Computed values

compound  symmetry  case  theory  remark  result  expt.
LaRu2GeSi  I4mm  -  PET-MAD-S 1.6 (machine-learned potential)  -  wavenumber of the lowest-lying optical phonon at the Brillouin zone centre (negative if imaginary) 91.34 cm⁻¹  -
CoB  I41/amd  -1% biaxial strain in the (001) plane  HSE06  -  DOS within ~0.2 eV of E_F 0.277 states/eV per atom; strain energy 2.959 meV atom⁻¹; half-trace of the in-plane stress tensor (compression negative) -6.283 GPa  -
calcium scandium oxide Ca6Sc2O  Fm-3m  -  HISS  without LO-TO splitting  highest Γ-point phonon frequency 242 cm⁻¹  -
Zr-Ti-Ir compound ZrTi4Ir  C2/m  (001) biaxial strain, ε_∥ = +2.25%, ε_⊥ = 0  PBEsol  -  DOS within ~0.2 eV of E_F 1.206 states/eV per atom; strain energy 14.44 meV atom⁻¹; half-trace of the in-plane stress tensor (compression negative) 6.488 GPa  -
indium gallium aluminum antimonide InGa2AlSb4  C2  -  PBEsol  -  calculated band gap 0.26 eV  -
Ruddlesden-Popper distrontium stannate  I4/mmm  under 6 GPa  LAK  -  volume per atom 14.5 Å3/atom  -
Zr-Ir-Co compound Zr2IrCo  R-3m  [110]–[001] shear strain: +1.5%  HSE06  -  DOS within ~0.4 eV of E_F 0.337 states/eV per atom; maximum local spin moment 1.852 μ_B  -
Ta-Nb-Pd compound TaNbPd6  P2_1/m  under 8 GPa  PBEsol  -  DOS within ~0.4 eV of E_F 0.537 states/eV per atom  -
Pd2ZrPb3  Fmm2  -  optPBE-vdW  -  volume per atom 23.2 Å3/atom  -
Cr-Ru compound Cr4Ru  I4/m  -  r2SCAN  doubtful: a missing or small moment may come from starting with too little spin, or none  E_form 0.28 eV/atom  -
barium tin telluride Ba2SnTe3  C2/c  biaxial ε_∥ = +0.75%, (001) plane  PBEsol  -  strain energy 0.742 meV atom⁻¹; half-trace of the in-plane stress tensor (compression negative) 0.439 GPa  -
Ti-W compound TiW  Cmmm  -  PBEsol  -  volume per atom 15.6 Å3/atom  -
molybdenum cobalt nickel silicide Mo3Co2NiSi3  P3m1  uniaxial strain ε = +2% along [1-100]  WC  -  DOS within ~0.2 eV of E_F 0.587 states/eV per atom  -
tin germanide SnGe  P-6m2  -  LDA  -  DOS within ~0.2 eV of E_F 0.056 states/eV per atom  -
strontium copper selenide SrCuSe2  Cmcm  biaxial ε_∥ = +1.2%, (001) plane  PBEsol  -  DOS within ~0.2 eV of E_F 0.142 states/eV per atom; strain energy 1.899 meV atom⁻¹; half-trace of the in-plane stress tensor (compression negative) 1.042 GPa  -
barium molybdenum selenide BaMoSe3  P6_3/mmc  under 4 GPa  r²SCAN+SOC  -  calculated band gap 0.00 eV  -
stannite-type Cu2CdSnTe4  -  -  r2SCAN  -  calculated minimum direct energy gap 0.161 eV  -
Mg3Zn3S4Se2  P3m1  -1% uniaxial strain along [1-100]  HSE06  -  lattice parameter along the a axis 3.959 angstrom; unit-cell edge length c 19.58 angstrom; mass density 3.445 g/cm^3; avg. NN distance r_NN 2.402 angstrom; minimum first-shell coordination distance d_min of S 2.345 angstrom; d_max from S to its first coordination shell 2.457 angstrom  -
Sc-Co-Ni compound Sc6CoNi  Pmmm  uniaxial strain ε = +1.2% along [010]  PBEsol  -  net spin moment 0.07 Bohr magnetons per atom  -
Zn4STe3  R3m  -  PET-MAD-S 1.6 (machine-learned potential)  -  volume per atom 26.2 Å3/atom  -
cadmium monoxide  P6_3mc  -  PBEsol  -  volume per atom 16.3 Å3/atom  CdO (Fm-3m): volume 12.95 Å³/atom (diffraction)
Sr2AgAl  P21/m  -  r2SCAN  -  E_form -0.23 eV/atom  -
Be2Ge2P3As  C2  -  TASK  -  electron band mass 0.34 m_0  -
lanthanum thallium oxide La4Tl2O  I4/mmm  -  PBEsol  without LO-TO splitting  highest Γ-point phonon frequency 346 cm⁻¹  -
hafnium nickel germanide HfNiGe  P2_1/m  -  PET-OMat-S (machine-learned potential)  without LO-TO splitting  highest Γ-point phonon frequency 273 cm⁻¹  -
H2TeNF5  P2_1  -  r²SCAN+D3(BJ)  -  reciprocal of the direction-averaged inverse hole effective mass 4.687 m_0  -
NpCuAsO  P4/nmm  -  rMS-RPBEl  -  DOS within ~0.2 eV of E_F 1.441 states/eV per atom; electron spin polarization in an energy window around E_F 93.74 %; maximum local spin moment 3.325 μ_B  -
rubidium potassium zinc selenide RbKZnSe  F-43m  -  MS-B86bl  -  volume per atom 35.4 Å3/atom  -
Hf-Fe-Pd compound HfFePd6  P4/mmm  -  PBEsol+DMFT  -  largest local d moment surviving at long times in the paramagnet 2.981 μ_B; instantaneous d-shell moment (maximum over sites) 3.083 μ_B  -
MnCoPd2Ni2  P2/m  +1.5% uniaxial strain along [010], other dimensions held  HISS  doubtful: it relaxed to a cell whose proportions differ from the given one's by over 8%  calculated band gap 0.00 eV  -
vanadium molybdenum boride VMoB2  Amm2  -  PBEsol  -  volume per atom 9.5 Å3/atom  -
Ta-Nb-Mo-Al compound TaNb3Mo3Al  R3  biaxial ε_∥ = +0.75%, (11-20) plane  r2SCAN  -  DOS within ~0.2 eV of E_F 0.584 states/eV per atom; strain energy 1.787 meV atom⁻¹; half-trace of the in-plane stress tensor (compression negative) 2.470 GPa  -